We ran hybrid DFT (HSE06) on a thin film exposing the (110) face of AlN (about 11 Å thick, with Sc for the outermost Al) and found that its theoretical electronic band gap is 2.4 eV.
We ran DFT (PBEsol) on a thin film exposing the (11$\bar{2}$0) face of AlB$_2$ (about 8 Å thick, with Mg for the outermost Al) and found that its theoretical electronic band gap is 0.0 eV.
When TiGeO$_4$ (space group Cmmm) is calculated with LDA+U, the theoretical electronic band gap is 1.4 eV.
When the (001) surface of rutile HfO2 (space group P42/mnm) (8.0 Å film) is calculated with DFT (LDA), the theoretical electronic band gap is 3.1 eV. As measured, bulk HfO2 (phase not stated) has a band gap of 5.8 eV (approximate value).
We ran HSE06@PBE on a 2D form of Hf$_3$S$_5$Se (space group Cm) (2 layers) and found that its theoretical electronic band gap is 1.7 eV. As measured, bulk Hf3S5Se (alloy, P-3m1) has a band gap of 1.73 eV (300 K, optical absorption edge).
When Hf2Zr3N5 (space group C2/m) is calculated with r2SCAN+SOC, the theoretical electronic band gap is 0.0 eV.
When a sheet of Sn3S5Se (space group Cm) (1 layer) is calculated with PBE+D3(BJ), the theoretical electronic band gap is 1.1 eV.
When a thin film exposing the (11$\bar{2}$0) face of ordered Ga$_{0.5}$Al$_{0.5}$N (about 8 Å thick, with Sc for the outermost Al) is calculated with GLLB-SC, the theoretical electronic band gap is 4.2 eV.